Simulation summary

With PBEsol+SOC, we obtain for RhAu intermetallic in Fddd a calculated band gap of 0.00 eV.
Calculations on lanthanum gallium oxide (La3GaO) in Pm-3m with HSE yield a volume of 25.0 Å³/atom.
With HSE, we obtain for Rh2In3 intermetallic in P-3m1 (remark: without LO-TO splitting) a highest zone-center phonon of 196 cm-1.
Calculations on CsIF in I4/mmm with SG4 yield an electron effective mass of 0.92 m_e.
With GW (G₀W₀@HSE06), we obtain for BaSrBiTaO6 in Cm a calculated band gap of 3.78 eV.
Calculations on titanium hafnium carbide (Ti2HfC3) in Immm with HSE yield a density of states within about 0.2 eV of the Fermi level of 0.100 states/eV per atom, a shear modulus (Hill average) of 197.5 GPa, a Young's modulus (Hill average) of 473.1 GPa, a Poisson's ratio (Hill average) of 0.198, a longitudinal speed of sound in a polycrystal of 8.143 km/s and a transverse speed of sound in a polycrystal of 4.998 km/s.
With GGA-PBEsol, we obtain for CrNb2CN2 in Immm a magnetic moment of 0.00 μB/atom.
With GGA-PBEsol, we obtain for AuCu2In intermetallic in P4/mmm a density of states within about 0.2 eV of the Fermi level of 0.280 states/eV per atom, a shear modulus (Hill average) of 37.63 GPa, a Young's modulus (Hill average) of 103.5 GPa, an elastic constant C11 of 185.3 GPa, an elastic constant C12 of 109.2 GPa and an elastic constant C13 of 126.9 GPa.
With GGA-PBEsol, we obtain for Ta2MoCu6Al3 intermetallic in Cmmm a bulk modulus of 173 GPa.
With MS-B86bl, we obtain for In2BP2Sb in P3m1 a formation energy of 0.36 eV/atom.
Calculations on 2H-AlN (uniaxial [0001] strain of +1%) with PBEsol+D3(BJ) yield a volume of 10.4 Å³/atom. In the lab, unstrained AlN (P63mc) shows a volume of 10.43 Å³/atom (diffraction).
With GGA-PBEsol, we obtain for manganese carbide (MnC4) in Pnnm (at the lattice parameters of MnB4) a density of states within about 0.2 eV of the Fermi level of 0.435 states/eV per atom, a spin polarisation near the Fermi level of 20.85 % and a largest spin moment on one atom of 0.770 μB.
Calculations on SnPtS2Te2 in P3m1 with HSE06+D3(BJ) yield a formation energy of -0.48 eV/atom.
With GGA-PBEsol, we obtain for AgAl intermetallic in Pm a calculated band gap of 0.00 eV.
Calculations on La2Si in Cmcm with HSE03+SOC yield a density of states within about 0.2 eV of the Fermi level of 0.741 states/eV per atom.
With r2SCAN+D3(BJ), we obtain for ScZn3GaSe6 in R3m a volume of 23.2 Å³/atom.
Calculations on Pt3Te5Se in R3 with rVV10 yield a volume of 25.8 Å³/atom.
With GGA-PBEsol, we obtain for Hf3SiC in Cmcm a lowest optical phonon at the zone centre (negative if imaginary) of 94.28 cm⁻¹.
Calculations on LiY2Ag intermetallic in P4/mmm with HSE yield an elastic Debye temperature of 263.1 K.
With HSE, we obtain for Al4Se3S2 in C2/m a calculated band gap of 0.00 eV.
Calculations on Ti2GeAsTe2 in P-4m2 with r2SCAN+rVV10 yield a density of states within about 0.4 eV of the Fermi level of 0.381 states/eV per atom.
Calculations on Cs2SeN2 in R-3m with DD-RSH-CAM yield a calculated smallest direct gap of 3.129 eV.
Calculations on zinc chromium oxide (ZnCrO4) in P2/c with r²SCAN yield a density of 5.045 g/cm³, a mean distance to the nearest neighbour of 1.744 Å, a lattice constant a of 4.556 Å, a lattice constant b of 5.615 Å, a lattice constant c of 4.667 Å and a β of the conventional cell of 90.82 °.
Calculations on ScTiIrGa intermetallic in P4mm with r²SCAN yield a density of states within about 0.2 eV of the Fermi level of 0.840 states/eV per atom, a mean Fermi velocity of 2.463 10⁵ m/s, a Drude plasma energy (mean over directions) of 3.587 eV, a Drude plasma energy (in the basal plane) of 2.576 eV, a Drude plasma energy (along c) of 5.032 eV and a resistivity times mean free path, ρλ (mean over directions) of 12.56 10⁻¹⁶ Ω m².